* Cu₅S₄Te (Cm, No. 8): PBE+D3(BJ) (remark: doubtful: it includes the strain energy of another functional's geometry) E_form -0.2 eV atom⁻¹
* BeCdNF (P3m1, No. 156), at 5 GPa: PW91 atomic volume 14 Å3/atom
* Ni₆SiGe₂ (P6̄, No. 174), in the unit cell of Pd₆SiGe₂: PBE (remark: doubtful) N(E) within ~0.2 eV of EF 0.432 states/eV per atom
* ScBN₂ (P3m1, No. 156): LDA atomic volume 9 Å3/atom
* Hg₂Zn₃SeTe₄ (Imm2, No. 44), ε_biax = +3% in the (001) plane: PET-OMat-S (machine-learned potential) atomic volume 32 Å3/atom
* Hf₂Zr₂Se₅Te₃ (Pm, No. 6), ε_biax = +1.2% in the (100) plane: LDA N(E) within ~0.4 eV of EF 0.217 states/eV per atom
* NiCu (Cmmm, No. 65): PBEsol E_form 0.1 eV atom⁻¹
* NaLiS₂ (P6₃/mmc, No. 194), ε_biax = +2.25% in the (0001) plane: r2SCAN directional harmonic mean hole mass ⟨1/mh*⟩⁻¹ 0.862 m_e, strain energy 4.927 meV atom⁻¹, mean in-plane stress (negative in compression) 1.745 GPa
* Au₄PbSnP₄ (Amm2, No. 38), ε_biax = -0.75% in the (001) plane: PBE atomic volume 21 Å3/atom
* In2PAs (P-4m2): r2SCAN atomic volume 27 Å3/atom
* Th₂CeO₆ (Immm, No. 71), uniaxial strain ∥ [001]: +1.6%: PBEsol atomic volume 14 Å3/atom
* Cs₂ZrWCl₆ (P3̄m1, No. 164): PBE atomic volume 29 Å3/atom
* Li₆LaYAs₄ (P2/m, No. 10): SevenNet-0+D3(BJ) (machine-learned potential) (remark: without LO-TO splitting) highest optical phonon frequency at Γ 405 cm-1
* HgZnSSe (P3m1), +1.6% biaxial strain in the (0001) plane, other dimensions held: PET-MAD-S 1.6 (machine-learned potential) strain energy 4.514 meV atom⁻¹, mean in-plane stress (negative in compression) 1.820 GPa
* PbFCl-type CaFCl, ε_biax = +1.2% in the (100) plane: PBE strain energy 1.215 meV atom⁻¹, mean in-plane stress (negative in compression) 0.934 GPa
* Ta₅WC₆ (Cmmm, No. 65): PBE unit cell dimension a 4.454 Å, b-axis lattice constant 13.39 Å, lattice parameter c 4.455 Å, ρ 14.51 g/cm³, mean distance to the closest neighbouring atom 2.222 Å
* MnFeCo (P3m1, No. 156): MEAM (force field) atomic volume 12 Å3/atom
* Mg₂Zn₃O₅ (Cm, No. 8): rigid-ion Morse (force field) lowest q = 0 optical phonon frequency ν_opt (minus sign if imaginary) 115.7 cm-1
* β-FeB, ε_biax = -1.2% in the (100) plane: PBE first-shell Fe bond distance (max.) 2.168 Å, strain perpendicular to the (100) plane 1.411 %
* CoPtNi₂Si₄ (Pm, No. 6), uniaxial strain ∥ [100]: +0.8%: GFN1-xTB (tight binding) (remark: doubtful: it relaxed to a cell whose proportions differ from the given one's by over 8%) atomic volume 14 Å3/atom
* LaSb2 (Cmcm), -1% biaxial strain in the (001) plane: CHGNet 0.3.0 (machine-learned potential) (remark: doubtful: it relaxed to a cell whose proportions differ from the given one's by over 8%) strain energy 0.991 meV atom⁻¹, mean in-plane stress (negative in compression) -0.530 GPa
* CoRuCu (I4mm, No. 107): MACE-MPA-0 (machine-learned potential) atomic volume 12 Å3/atom
* InGaS₂, 2D form: PBEsol (remark: doubtful) directional harmonic mean hole mass ⟨1/mh*⟩⁻¹ 3.098 m_e
* anatase-type ZrO₂, ε_biax = -2% in the (110) plane: PBEsol atomic volume 14 Å3/atom [experiment: unstrained ZrO2 (P21/c): volume = 11.72 Å³/atom (diffraction)]